[r²SCAN] Zr3N4 [Fd-3m], (100) surface: ionisation energy = 4.67 eV
[r²SCAN] rock-salt GeS, (100) facet: ionisation energy = 4.38 eV; vs measured: GeS (orthorhombic (GeS-type, Pnma)): ionisation energy 5.7 eV (photoemission)
[r2SCAN+rVV10] Cs2SnTe4 [C2], (100) surface: ionisation energy = 4.30 eV
[r²SCAN] orthorhombic AgSCN, (001) facet: ionisation energy = 5.91 eV